VTiN2 (R-3m) / SCAN / calculated band gap 0.00 eV
Mo2W2SeTe7 (Cm) / rev-vdW-DF2 / volume 24.8 Å³ per atom
PdLa2As2 (P6_3/mmc), at 1.5 GPa / r2SCAN+SOC / volume 24.9 Å³ per atom
In6ZnBa (P4/mmm) / r²SCAN / volume 27.7 Å³ per atom
TaTl2RbSe4 (I-42m) / PET-OMat-S (machine-learned potential) / formation energy -0.79 eV per atom
C14H8N2Se3 (Pca2_1), at 2 GPa / HSE06+D3 / volume 11.0 Å³ per atom; vs observed: C14H8N2Se3 (Pca21) at ambient pressure: volume 12.67 Å³/atom (296 K, diffraction)
C16H4Cl4N4 (P-1) / r2SCAN+D3(BJ)-ATM (remark: doubtful) / hole mass (harmonic mean over directions) 1.310 m_e
C23H12F3NO6S4 (P-1) / HSE06+D3(BJ) (remark: doubtful: it includes the strain energy of another functional's geometry) / formation energy -0.32 eV per atom
AgNi2S4 (P2/m), -0.8% biaxial strain in the (001) plane / GGA-PBEsol / density of states within about 0.4 eV of the Fermi level 0.419 states/eV per atom / energy relative to the unstrained cell 0.952 meV/atom / mean in-plane stress, positive in tension -0.882 GPa
Fe3Pt2Mn3 (R-3m), at 3 GPa / HSE (remark: not the ground state) / calculated band gap 0.00 eV
C8H21NO4S (P-1) / SevenNet-l3i5+D3(BJ) (machine-learned potential) (remark: doubtful: the cell isn't fully relaxed) / volume 8.0 Å³ per atom; vs observed: volume 8.43 Å³/atom (295 K, diffraction)
GaSc4SeS2 (P2/m) / vdW-DF2 / density of states within about 0.2 eV of the Fermi level 0.479 states/eV per atom
SnZnSr (P-6m2) / DFT-LDA / formation energy -0.54 eV per atom
Na5AgAs2S8 (Pm), +1.5% uniaxial strain along [010], other dimensions held / r²SCAN (remark: doubtful) / hole mass (harmonic mean over directions) 2.826 m_e
Cu4Pd5 (I4/mmm) / GGA-PBEsol / elastic constant C33 216.8 GPa / elastic constant C44 93.22 GPa / Poisson's ratio (Hill average) 0.365 / longitudinal speed of sound in a polycrystal 4.891 km/s / transverse speed of sound in a polycrystal 2.257 km/s / elastic Debye temperature 320.0 K
MoLa2O6 (I-42m), at 3 GPa / r²SCAN / volume 16.1 Å³ per atom; vs observed: MoLa2O6 (I-42m) at ambient pressure: volume 14.85 Å³/atom (diffraction)